DFT results

DFT (r2SCAN) gives Y<sub>2</sub>CuGa<sub>3</sub> in Pmm2, No. 25 a ΔE<sub>f</sub> of -0.67 eV atom⁻¹.

DFT (r2SCAN) predicts that La2Pt6ZnB in R-3m has an interband imaginary permittivity ε″ at 0.5 eV of 26, an interband imaginary permittivity ε″ at 0.75 eV of 28, an interband imaginary permittivity ε″ at 1 eV of 29, an interband imaginary permittivity ε″ at 1.25 eV of 30, an interband imaginary permittivity ε″ at 1.5 eV of 24 and an interband imaginary permittivity ε″ at 2 eV of 23.

DFT (r2SCAN) predicts that Ag<sub>5</sub>Al<sub>3</sub> in P1, No. 1 has a DOS at E<sub>F</sub> of 0.23 per eV per atom.

DFT (r2SCAN) gives Mg<sub>2</sub>MnVN<sub>4</sub> in Pmn2<sub>1</sub>, No. 31 a plasma energy of 1.99 eV, a v<sub>F</sub>,rms of 3.26 ×10⁵ m/s, a bulk resistivity × electron mean free path of 41.9 ×10⁻¹⁶ Ω m², a lowest plasma frequency ω<sub>p</sub> of 0.30 eV, a max. plasma freq. of 2.49 eV and a best-axis ρλ of 25.4 ×10⁻¹⁶ Ω m².

DFT (r2SCAN) predicts that LaCoPO in P4/nmm, No. 129 has a magnetic moment at the Co site of 0.63 μ_B. As measured, LaCoPO (P4/nmm) has an ordered moment of 0.295 μB (powder, for Co, dc magnetisation in the ferromagnetic phase).

hybrid DFT (HSE06) gives ordered AgTe0.5Se0.5S in Cmc2_1, #36 a calculated smallest valence-to-conduction band separation at the same k-point of 2.20 eV, a calculated band gap including spin-orbit coupling of 1.82 eV and a calculated direct gap E<sub>g</sub>,dir with spin-orbit coupling included of 2.14 eV.

DFT (r2SCAN) gives Zr<sub>2</sub>TiNi<sub>2</sub>Pd<sub>2</sub>As<sub>4</sub> in Pm, No. 6 a mean atomic volume of 16.7 A^3/atom.

DFT (r2SCAN) predicts that Na3US4 in Cmmm has a ΔE<sub>f</sub> of -1.57 eV atom⁻¹.

DFT (r2SCAN) gives Ba<sub>3</sub>Zn<sub>3</sub>Al in C2/m, No. 12 a DOS at E<sub>F</sub> of 0.74 per eV per atom.

r2SCAN+rVV10 gives pentahydroborite (CaB<sub>2</sub>O(OH)<sub>6</sub>·2H<sub>2</sub>O) a m<sub>h</sub> at 7° to [100] of 9.1 m₀, a valence-band hole effective mass at an angle of 8° to the reciprocal axis c* of 20 m₀ and a hole effective mass at 12° from the normal to the ac plane of 42 m₀.

DFT (r2SCAN) predicts that Y<sub>4</sub>GaSn<sub>3</sub> in Pmm2, No. 25 has a reflection dip wavelength λ<sub>dip</sub> of 670 nm and a reflectance at the dip of 40 %.

DFT (r2SCAN) gives Ti<sub>8</sub>Ni<sub>3</sub>Ag in P4/mmm, No. 123 an average Bader volume of Ti of 13.1 Å^3, an average Bader volume of Ni of 17.7 Å^3 and an average Bader volume of Ag of 22.1 Å^3.